At the r2SCAN meta-GGA level, the (01-11) surface of Ca2SF2 [P-3m1] shows a surface formation energy of 0.47 J/m^2.
At the r2SCAN+D4 level, Bi3MoO6Cl3 [C2/m] shows a formation energy of -1.63 eV/atom.
According to r2SCAN meta-GGA, Si4B4O7N4H2 [C2] has a density of 2.12 g/cm3, a formation energy with respect to competing phases of 14 meV per atom and a cohesive energy of 6.17 eV/atom.
According to RPBE, Al7Ga8Ge2SiAs14(100) surface [Fmm2] has a RPBE molecular adsorption energy of NH3 of -1.08 eV.
According to GLLB-SC, Sn2PbO4 [P4_2/mbc] has a calculated E_g,dir − E_g (GLLB-SC) of 0.05 eV.
At the r2SCAN meta-GGA level, KBaZrNbO6 [F-43m] shows a compression modulus of 172 GPa.
According to r2SCAN meta-GGA, cubic Zr3N4 has a rigidity modulus of 110 GPa and an E-modulus of 278 GPa. Experimentally, Zr3N4 (Pnma) has a Young's modulus of 171.5 GPa (film, mean of five paired hardness and modulus readings).
According to r2SCAN meta-GGA, NbMoAl6 [Cmmm] has a magnetization M of 0.00 Bohr magnetons per atom.